DFT results

Formula, Space group, Case, Theory, Remark, Result, observed
rhombohedral CdZn6Se2Te5, R3m, -, DFT (PBE), -, E_form -0.50 eV/atom, -
trigonal MoRu, P-3m1, -, SevenNet-l3i5 (machine-learned potential), -, V/N 15.2 Å^3/atom, -
orthorhombic CdSnSeTe, Ima2, -, r2SCAN meta-GGA, -, CBM effective mass 0.34 m0, -
monoclinic LiNiO2 (lithium nickel oxide), C2/m, -, DFT (PBE), doubtful, density of states within about 0.2 eV of the Fermi energy 0.209 states/eV per atom; spin polarization around the Fermi energy 99.45 %, -
tetragonal HfO2 (hafnium oxide), P42/nmc, ε_biax = +2% in the (001) plane, SevenNet-0 (machine-learned potential), -, V/N 11.6 Å^3/atom, unstrained HfO2 (P21/c): volume 11.53 Å³/atom (diffraction)
SrPtGe3, I4mm, -, DFT-LDA, -, E_form -0.69 eV/atom, -
orthorhombic CoAgCu2, Pmm2, "[001] axis strained by +1.6%, remaining dimensions unchanged", AM05, -, total magnetic moment per atom 0.38 μB/atom, -
IrCuAs2I2, P21/c, at 4 GPa, PBE+D3(BJ), -, longest Ir bond length in the first coordination shell 2.580 Å; volume strain ε_V -4.867 %, -
rhombohedral Sc2InGaO6, R-3, ordered R-3 structure with 0% unlike-atom pairs, DFT-LDA, -, V/N 11.1 Å^3/atom, -
orthorhombic Ta3Si4As2, C222, -, DFT-LDA, doubtful: it includes the strain energy of another functional's geometry, E_form -0.41 eV/atom, -
rhombohedral PtRhCo2, R-3m, -, DFT (PBE), -, "Drude ħω_p (c-axis component) 4.808 eV; orientation-averaged ρλ product 5.789 10⁻¹⁶ Ω m²; ρλ figure of merit for basal-plane transport 4.930 10⁻¹⁶ Ω m²; bulk resistivity × MFP, c direction 8.883 10⁻¹⁶ Ω m²", -
monoclinic InTeI, P21/c, same cell size and shape as AuTeI, PBE+D3(BJ), -, CBM effective mass 0.41 m0, -
trigonal InAlPAs, P3m1, same cell size and shape as InGaPAs, DFT (PBEsol), -, mean nearest-neighbour distance 2.434 Å; mean distance between the aluminum site and the 4 closest atoms 2.451 Å, -
cubic GeHf5N8, F-43m, -, DFT (PBEsol), -, VRH shear modulus G 108.5 GPa; VRH Young's modulus 280.9 GPa; C11 355.7 GPa; C12 163.7 GPa; C44 117.7 GPa, -
Sn3ZnO4, Pmm2, +2% biaxial strain in the (001) plane, PBE+D3(BJ), -, longest O bond length in the first coordination shell 2.277 Å; (001) out-of-plane strain -1.260 %, -
orthorhombic LuScAlN3, Imm2, -, DFT-LDA, doubtful: the gap is so narrow that the bands may be inverted, CBM effective mass 0.24 m0, -